Simulation summary

BaAg2GeSe4 [I-42m], fixed BaAg2SiSe4 cell; HSE06 hybrid DFT; calculated lowest direct bandgap: 1.442 eV [experiment: unstrained BaAg2GeSe4 (I222): band gap 1.57 eV (298 K, diffuse reflectance)]
Na2CdBr4 [Cmmm]; DFT (PBEsol); calculated lowest direct bandgap: 3.136 eV
RbTl2TaSe4 [I-42m]; optB88-vdW; calculated lowest direct bandgap: 2.365 eV
orthorhombic-I zirconia [Pbca]; EV93; calculated lowest direct bandgap: 4.046 eV [experiment: ZrO2 (monoclinic, P21/c): smallest direct gap 5.3 eV (electron energy loss spectroscopy)]
Bi2Sb4SeTe8 [Cm], +3.6% biaxial strain in the (001) plane, other dimensions held; HSE06+D3; calculated lowest direct bandgap: 0.637 eV; total energy per atom referenced to zero strain: 22.31 meV per atom; average in-plane stress (tensile positive): 2.811 GPa
Cd2OTe [I-42d], +1.5% biaxial strain in the (100) plane, other dimensions held; r2SCAN meta-GGA (remark: doubtful: the gap is so narrow that the bands may be crossed or inverted); calculated lowest direct bandgap: 0.108 eV
Cd6TiO8 [Fm-3m], at 2 GPa; evGW0@PBEsol; calculated lowest direct bandgap: 1.190 eV
CsZnCdBO3Cl2 [R3], at 0.5 GPa; HSE06 hybrid DFT; calculated lowest direct bandgap: 5.397 eV
GaAl5P4As2 [Cm], +1% biaxial strain in the (001) plane; HSE06@PBE; calculated lowest direct bandgap: 2.247 eV
K3TeO3F3 [R3], +3% (0001) biaxial strain, out-of-plane dimension fixed; MS2; calculated lowest direct bandgap: 3.267 eV
NaInTe [Cmcm]; CAM-B3LYP (remark: doubtful); calculated lowest direct bandgap: 2.873 eV
Ba3ZnAs2O [P4/mmm]; r2SCAN meta-GGA; calculated lowest direct bandgap: 0.737 eV
TiRuBr6 [P-31m], -0.5% (0001) biaxial strain; HSE06 hybrid DFT; calculated lowest direct bandgap: 1.583 eV
sodium oxide [I41/amd]; DFT (PBEsol) (remark: doubtful: the gap is so narrow that the bands may be crossed or inverted); calculated lowest direct bandgap: 0.017 eV
PbCd2SeTe2 [Cm]; HSE06 hybrid DFT; calculated lowest direct bandgap: 2.184 eV
Ca2LaAgS4 [P2/m]; HSE06 hybrid DFT; calculated lowest direct bandgap: 2.416 eV
KFeAlH6 [P312]; HSEsol; calculated lowest direct bandgap: 3.397 eV
CaCdPH [P63mc], -1% (0001) biaxial strain; HSE06 hybrid DFT; calculated lowest direct bandgap: 2.507 eV; directional harmonic mean hole mass ⟨1/mh*⟩⁻¹: 0.561 mₑ; total energy per atom referenced to zero strain: 1.500 meV per atom; average in-plane stress (tensile positive): -1.208 GPa
Li3BiSe4 [I-42m]; r2SCAN meta-GGA; calculated lowest direct bandgap: 0.960 eV
Hf2RuPdBi2 [I-42d]; GW (G0W0@r2SCAN); calculated lowest direct bandgap: 0.469 eV
tetradymite (Bi2Te2S) [R-3m], +2.25% shear strain between [1-100] and [0001]; M06-SX; calculated lowest direct bandgap: 0.822 eV [experiment: unstrained Bi2Te2S (R-3m): band gap 0.22 eV (polycrystal, from the Seebeck coefficient against temperature)]
cubic strontium titanate, under +3% shear between [001] and [110]; DFT-LDA; calculated lowest direct bandgap: 2.038 eV [experiment: unstrained SrTiO3 (cubic perovskite, Pm-3m): smallest direct gap 3.77 eV (single crystal, 300 K, spectroscopic ellipsometry)]
GaSb [P42/mnm]; HSE06 hybrid DFT; calculated lowest direct bandgap: 0.753 eV [experiment: GaSb (ZnS type, F-43m): band gap 0.7 eV (298 K)]
C10H12N2O8Te2 [P-1]; rVV10; calculated lowest direct bandgap: 1.834 eV